YSc2RhAl3Si2 (space group Amm2, orthorhombic), neutral Y antisite on the Al site (Y_Al) (site 2 of 2), 36-atom host supercell, chemical potentials taken from the elemental phases by PET-MAD-S 1.6 (machine-learned potential) -> formation energy 1.83 eV
Ta5W4Cu(110) surface (space group P4/mmm, tetragonal), 6.8 Å thick layer by DFT-r2SCAN -> density of states within about 0.2 eV of the Fermi level 0.927 states/eV per atom
Mg2Ac4Ni2O11N (space group Pm, monoclinic), near configuration by DFT-PBEsol (remark: doubtful: the moment doesn't fit the electron count, so bands are partly filled on this k-mesh) -> calculated widest gap near the Fermi level 0.350 eV, calculated gap between filled and empty levels 0.000 eV
La5AgIn4(110) surface (space group P4/mmm, tetragonal), 7.8 Å thick layer by DFT-HSE06 -> calculated band gap 0.00 eV
fluorite-type AuIn2, vanadium replacing Au, on 1 of 8 sublattice sites by MS1 (remark: doubtful: it includes the strain energy of another functional's geometry) -> substitution energy 2.49 eV
In2Al2P3As (space group Cmm2, orthorhombic), neutral missing As atom (v_As), periodic cell with 32 atoms by DFT-HSE06 -> calculated widest gap near the Fermi level 1.227 eV, calculated gap between filled and empty levels 0.000 eV, net spin moment of the cell 1 μB, largest spin moment on one atom 0.076 μB
WMoS2Se2 (space group P3m1, trigonal), As replacing Se (As_Se) (next to 3 Mo), on 1 of 8 sublattice sites by HSE06+D3(BJ) -> calculated widest gap near the Fermi level 0.939 eV, calculated gap between filled and empty levels 0.000 eV; vs experiment: WMoS2Se2 (alloy, P63/mmc): optical gap = 1.74 eV (nanostructure, UV-Vis absorbance)
RuIrCo3 (space group Imm2, orthorhombic) by SevenNet-0 (machine-learned potential) (remark: without LO-TO splitting) -> highest zone-center phonon frequency 232 cm-1
Ga2CrAlO6 (space group R3, rhombohedral) by DFT-PBEsol -> net magnetic moment 0.30 μB/atom
VWGeSi3 (space group P4mm, tetragonal) by DFT-PBEsol -> density of states within about 0.2 eV of the Fermi level 0.332 states/eV per atom, shear modulus (Hill average) 162.4 GPa, Young's modulus (Hill average) 382.3 GPa, elastic constant C11 325.6 GPa, elastic constant C12 150.0 GPa, elastic constant C13 96.37 GPa
Pd2In3, (100) film, about 11 Å thick by vdW-DF3-opt1 -> work function 4.66 eV
platinum(IV) selenide (PtSe2) (space group R-3m, rhombohedral), 2D sheet, 1-layer-thick film by rVV10 -> ionization energy 5.79 eV
Pt5ZnAs (space group P4/mmm), neutral Pt interstitial, 28-atom cell by DFT-r2SCAN -> largest shift of a host atom 0.457 Å
Pt3SeS3Te2 (space group P3m1, trigonal) by r²SCAN+D3(BJ) -> lattice constant a 3.758 Å, lattice constant c 15.08 Å
Sr2Rh4BiSb3 (space group C222), Cd substituting for Sb (5-fold site), 1 in 9 by PET-MAD-S 1.6 (machine-learned potential) -> substitution energy 1.17 eV
Zr2PbO2 (space group I4/mmm, tetragonal) by DFT-r2SCAN -> density of states within about 0.4 eV of the Fermi level 0.425 states/eV per atom
hexagonal cadmium(II) telluride, vanadium replacing Cd, on 1 of 18 sublattice sites by DFT-PBEsol -> substitution energy 1.69 eV
MgAu2F8 (space group C2/m, monoclinic), 2D sheet, 1-layer-thick film by r²SCAN+D3(BJ) -> formation energy -1.83 eV/atom
SnP2O6F2 (space group P-3, trigonal), 2D sheet, 1-layer-thick film by DFT-r2SCAN -> calculated band gap 5.65 eV
KYSiSe4 (space group P21, monoclinic) by DFT-r2SCAN -> volume 28.3 Å³/atom
Cd5ZnS6 (space group Pm, monoclinic), neutral missing S atom (v_S) (site 4 of 6), 24-atom host supercell, chemical potentials taken from the elemental phases by r²SCAN+D3(BJ) (remark: doubtful: it includes the strain energy of another functional's geometry) -> formation energy 3.41 eV
Ta2W3Mo4(11-20) surface (space group P-3m1, trigonal), 8.9 Å thick layer by DFT-r2SCAN -> calculated band gap 0.00 eV
Pt8Sb (space group I4/mmm, tetragonal) by DFT-r2SCAN -> density of states within about 0.4 eV of the Fermi level 0.911 states/eV per atom
IrAl2 (space group P-62m), (10-10) surface, 6.1 Å film by DFT-PBEsol (remark: doubtful) -> density of states within about 0.2 eV of the Fermi level 0.483 states/eV per atom